DFT results

Within r²SCAN0, rock-salt LuN is found to have a theoretical band gap of 1.80 eV. As measured, it has a band gap of 1.55 eV (rock-salt).
wurtzite InN [P63mc] was studied in HSEsol, where its highest vibrational frequency at Γ including longitudinal-transverse optical splitting equals 625 cm^-1. Experimentally, it has a zone-centre LO phonon of 596 cm⁻¹ (wurtzite, 300 K, E1).
Within vdW-DF2, Co<sub>3</sub>CeB<sub>2</sub> [P6/mmm, hexagonal] is found to have an a-axis length of 5.162 Å and a c lattice constant of 3.082 Å. Experiment gives it a = 5.061, c = 3.038 Å (diffraction).
chalcopyrite AlAgSe<sub>2</sub> [I-42d, tetragonal] was studied in r²SCAN-L, where its V/N equals 24.8 Å³/atom. As measured, AlAgSe2 (I-42d) has a volume of 23.83 Å³/atom (diffraction).
Within HSE06+D3, HgSb4S8 [C2/c] is found to have a V/N of 22.7 Å³/atom. When it is measured, the volume is 24.64 Å³/atom (diffraction).
Within PBE0, alpha-KNO3 [Pnma] is found to have a formation energy per atom of -0.98 eV per atom. Measurements on KNO3 (Pnma) find a formation enthalpy of -494.5 kJ/mol, or -1.025 eV/atom (298.15 K, National Bureau of Standards evaluation of thermochemical measurements).
Bi<sub>2</sub>O<sub>2</sub>Se [I4/mmm, tetragonal] was studied in revTPSS, where its V/N equals 18.4 Å³/atom. Measurements on it find a volume of 18.49 Å³/atom (diffraction).
rock-salt EuTe was studied in r²SCAN, where its theoretical band gap equals 0.00 eV. In the lab, it shows a band gap of 2.0 eV.
Within BEEF-vdW, Cr<sub>3</sub>Si [Pm-3n, cubic] is found to have a bulk modulus B of 246 GPa.
Pb<sub>3</sub>Y<sub>5</sub> [P6<sub>3</sub>/mcm, hexagonal] was studied in LDA, where its formation energy per atom equals -0.68 eV per atom. In the lab, Pb3Y5 (P63/mcm) shows a formation enthalpy of -518.4 kJ/mol (high-temperature direct synthesis calorimetry).
Within LDA, SnTl<sub>2</sub>S<sub>3</sub> [C2/m, monoclinic] is found to have an a-axis length of 22.200 Å, a cell length b of 3.804 Å, a c lattice constant of 7.185 Å and a unit cell parameter beta of 92.68 degrees.
Within BEEF-vdW, Zn4Si2O7(OH)2·H2O [Imm2] is found to have an aggregate shear modulus of 25.9 GPa, a tensile modulus (isotropic) of 70.0 GPa, an effective isotropic Poisson ratio of 0.349, an elastic stiffness c11 of 107 GPa, an elastic stiffness c12 of 74.8 GPa and an elastic stiffness c13 of 49.6 GPa. Measurements on Zn4Si2O7(OH)2·H2O (Imm2) find a shear modulus of 26.5 GPa (hemimorphite, single crystal, 298 K, Hashin-Shtrikman average from single-crystal moduli, Brillouin spectroscopy) and a Poisson's ratio of 0.345 (single crystal, Brillouin scattering).
Within r²SCANh, antiferroelectric orthorhombic NbNaO<sub>3</sub> [Pbcm, orthorhombic] is found to have a formation energy per atom of -2.75 eV per atom. When it is measured, the formation enthalpy is -1325 kJ/mol (rhombic, 298 K).
Ta<sub>2</sub>Mn<sub>3</sub>O<sub>8</sub> [I4<sub>1</sub>/a, tetragonal] was studied in LDA, where its formation energy per atom equals -2.29 eV per atom.
ReK<sub>2</sub>H<sub>9</sub> [P-62m, hexagonal] was studied in PBE+D3, where its a-axis length equals 9.410 Å and its c lattice constant equals 5.453 Å. In the lab, it shows a = 9.585, c = 5.532 Å (powder, synchrotron X-ray diffraction).
Within rev-vdW-DF2, IrO2 [P42/mnm] is found to have a V/N of 10.7 Å³/atom. Experimentally, it has a volume of 10.68 Å³/atom (diffraction).
Within BEEF-vdW, L12 Pt<sub>3</sub>Tm is found to have an a-axis length of 4.117 Å. Measurements on it find a = 4.042 Å (ordered Cu3Au type).
δ-Er<sub>2</sub>S<sub>3</sub> was studied in BEEF-vdW, where its V/N equals 23.6 Å³/atom. Experimentally, it has a volume of 22.95 Å³/atom (diffraction).
C15 Rh<sub>2</sub>Sm was studied in PBE0, where its V/N equals 17.8 Å³/atom. Measurements on Rh2Sm (Fd-3m) find a volume of 17.61 Å³/atom (diffraction).
monoclinic CsH<sub>2</sub>PO<sub>4</sub> [P2<sub>1</sub>/m, monoclinic] was studied in RPBE, where its formation energy per atom equals -1.70 eV per atom. Experimentally, CsH2PO4 (P21/m) has a formation enthalpy of -374 kcal/mol (298 K).
Within r²SCAN+rVV10, α-WCl<sub>6</sub> is found to have an a-axis length of 6.054 Å and a c lattice constant of 16.627 Å. Experiment gives WCl6 (R-3) a = 6.1, c = 16.71 Å (α).
Within r²SCANh, K2Cd(CN)4 [Fd-3m] is found to have an a-axis length of 12.864 Å. When it is measured, a = 12.87 Å (H1_1 (spinel type), diffraction).
zabuyelite (Li2CO3) [C2/c] was studied in r²SCAN+D4, where its a-axis length equals 8.316 Å, its cell length b equals 4.965 Å, its c lattice constant equals 6.079 Å and its unit cell parameter beta equals 114.34 degrees. Measurements on it find a = 8.361, b = 4.977, c = 6.196 Å (298 K, neutron powder diffraction, on the paper's own axes).
Within OFR2, CaC<sub>2</sub> [I4/mmm, tetragonal] is found to have an a-axis length of 3.821 Å and a c lattice constant of 6.346 Å. Measurements on CaC2 (I4/mmm) find a = 3.87, c = 6.37 Å (C11 tetragonal).